Computed values

compound & space group & system & experiment & functional & remark & result \\
\hline
InLuV & No. 42 & - & - & r²SCAN & - & theoretical bandgap energy 0.00 eV \\
rhombohedral KNbO$_3$ & No. 160 & under biaxial strain of +2% in the (0001) plane & - & HSE & - & theoretical bandgap energy 4.12 eV \\
W2S3Se & P3m1 & - & - & rev-vdW-DF2 & - & volume per atom 18.3 A^3/atom \\
La2AlFeO6 & P4/mmm & - & - & LDA+U & - & magnetization M 0.50 Bohr magnetons per atom \\
Sn3SiC4 & P-43m & -0.75% biaxial strain in the (001) plane & - & GGA-PBEsol & - & lowest zone-center optical phonon frequency (negative if imaginary) 137.9 cm^-1; ⟨ε$_∞$⟩ 9.196; direction-averaged n(0) 3.033 \\
hexagonal close-packed Sn & - & - & Sn (β (white, body-centred tetragonal), I41/amd): density = 7.29 g/cm³ & GGA-PBEsol & - & calculated density 7.563 g/cm^3; mean NN distance 3.316 angstrom; unit-cell parameter a 3.341 angstrom; unit-cell edge length c 5.394 angstrom; shortest interatomic distance involving Sn 3.316 angstrom \\
MgO$_2$Zn & No. 166 & - & - & r2SCAN+D3(BJ) & doubtful: it includes the strain energy of another functional's geometry & relative energy E$_{rel}$ (reference: Pmm2 structure) -44.58 meV per atom \\
cubic perovskite BaGeO$_3$ & - & at 2 GPa & - & GGA-PBEsol & - & theoretical bandgap energy 0.00 eV \\
AsP & No. 36 & - & P0.5As0.5 (alloy, Cmce): band gap = 0.26 eV (absorption edge from polarised infrared reflection) & PW91 & doubtful: the gap is so narrow that the bands may be crossed or inverted & theoretical smallest direct gap 0.288 eV \\
InSb & - & - & shear modulus = 24.2 GPa (zincblende, isotropic polycrystal average), Young's modulus = 61.9 GPa (zincblende, isotropic polycrystal average), C11 = 68.47 GPa (zincblende, 298 K), C12 = 36.7 GPa (zincblende, 298 K), C44 = 30.2 GPa (single crystal, 300 K), Poisson's ratio = 0.298 (isotropic average of measured elastic constants) & GGA-PBE & - & Voigt–Reuss–Hill shear modulus 19.62 GPa; Young's modulus E in the Hill approximation 50.08 GPa; second-order elastic constant C$_{11}$ 54.83 GPa; second-order elastic constant C$_{12}$ 28.49 GPa; second-order elastic constant C$_{44}$ 25.64 GPa; ν$_{VRH}$ 0.276 \\
C$_5$GeSi$_4$ & No. 160 & - & - & PET-MAD-S 1.6 (machine-learned potential) & - & volume per atom 10.7 A^3/atom \\
Ba2HgO3 & C2/c & - & - & GGA-PBEsol & - & theoretical smallest direct gap 1.313 eV \\